Calculated properties

Calculations on Rb5AuI4 [I4/mmm] (+1% biaxial strain in the (001) plane) with DFT-PBEsol yield an average volume per atom of 48.0 Å^3/atom. Calculations on ScInN2 [R-3m] (at 9 GPa) with PBEsol on HSE06 bands with spin–orbit coupling yield a 300 K electron mobility averaged over x, y and z of 135.8 cm² V⁻¹ s⁻¹, a μn (⊥ c, T = 300 K) of 135.4 cm² V⁻¹ s⁻¹, a μe along c at 300 K of 136.6 cm² V⁻¹ s⁻¹, a hole mobility at 300 K averaged over x, y and z of 205.9 cm² V⁻¹ s⁻¹, a μh (⊥ c, 300 K) of 264.4 cm² V⁻¹ s⁻¹ and a hole mobility parallel to c at T = 300 K of 89.05 cm² V⁻¹ s⁻¹. With DFT-PBEsol, we obtain for Sc2GaSi2 [P4/mbm] a mean density of states in a window of roughly ±0.2 eV centred on EF of 0.340 states/eV per atom, a G_Hill of 68.24 GPa, a polycrystalline Young's modulus (Hill) of 167.3 GPa, an elastic stiffness c11 of 161.7 GPa, an elastic stiffness c12 of 80.70 GPa and an elastic stiffness c13 of 61.65 GPa. With DFT-PBEsol, we obtain for Al5AsSb4 [I-4] (at 1.5 GPa) a lowest zone-centre optic mode frequency (negative when imaginary) of 77.24 cm⁻¹, an orientation-averaged phonon thermal conductivity at 300 K of 26.72 W/m·K, a phonon thermal conductivity perpendicular to the c-axis at 300 K of 27.14 W/m·K, a lattice thermal conductivity κL along c at 300 K of 25.88 W/m·K and a κl,avg (300 K, no isotope scattering) of 27.11 W/m·K. With rVV10, we obtain for InSiS3 [P-31m] an average volume per atom of 22.4 Å^3/atom. With DFT (r2SCAN), we obtain for TiNbCoSi2 [I-4m2] (at 5 GPa) a total magnetic moment per atom of 0.47 μB/atom. With hybrid DFT (HSE06), we obtain for Ag2InGaSe2Te2 [C2] (+3% biaxial strain in the (001) plane, other dimensions held) a lowest zone-centre optic mode frequency (negative when imaginary) of 18.66 cm⁻¹. With PBEsol+DMFT, we obtain for Pd3TeSe5 [P3m1] a calculated band gap Eg of 0.00 eV. Calculations on Ru (+3% uniaxial strain along [0001]) with DFT-PBEsol (remark: doubtful) yield a strain energy of 21.74 meV per atom. With DFT-PBEsol, we obtain for RbK3In4Pb2Sn2 [I4mm] a maximum zone-centre phonon frequency ω_max of the modelled cell of 136.6 cm⁻¹ and an enthalpy of mixing ΔH_mix from the P4mm end members Rb2In2PbSn and K2In2PbSn of 1.056 meV per atom. Calculations on Hf3PtS7Te [R3m] with DFT (r2SCAN) yield an average volume per atom of 23.4 Å^3/atom. With PET-OMat-S (machine-learned potential), we obtain for chalcopyrite CdSiP2 (-1% biaxial strain in the (001) plane) an orientation-averaged phonon thermal conductivity at 300 K of 12.52 W/m·K, a phonon thermal conductivity perpendicular to the c-axis at 300 K of 12.83 W/m·K, a lattice thermal conductivity κL along c at 300 K of 11.89 W/m·K and a κl,avg (300 K, no isotope scattering) of 12.89 W/m·K. Measurements on unstrained CdSiP2 (I-42d) find a thermal conductivity of 13.6 W/(m K) (295 K). Measurements on unstrained CdSiP2 (chalcopyrite, I-42d) find a thermal conductivity of 13.6 W/(m K) (single crystal). With MACE-MPA-0 (machine-learned potential), we obtain for TiPdCoGa [F-43m] an average volume per atom of 13.8 Å^3/atom. Calculations on Cs2ZnF5 [P4/mmm] with optB88-vdW yield a formation energy per atom of -2.59 eV atom⁻¹. With hybrid DFT (HSE06), we obtain for InGa2Al3P6 [P3m1] a calculated direct band gap of 1.999 eV, an orientationally averaged effective hole mass (harmonic average) of 0.382 m_0, a G_Hill of 48.25 GPa, a polycrystalline Young's modulus (Hill) of 121.7 GPa, an elastic stiffness c11 of 154.5 GPa and an elastic stiffness c12 of 55.84 GPa. Calculations on Heusler VNi2Sn [Fm-3m] with hybrid DFT (HSE06) yield a lowest zone-centre optic mode frequency (negative when imaginary) of -70.37 cm⁻¹.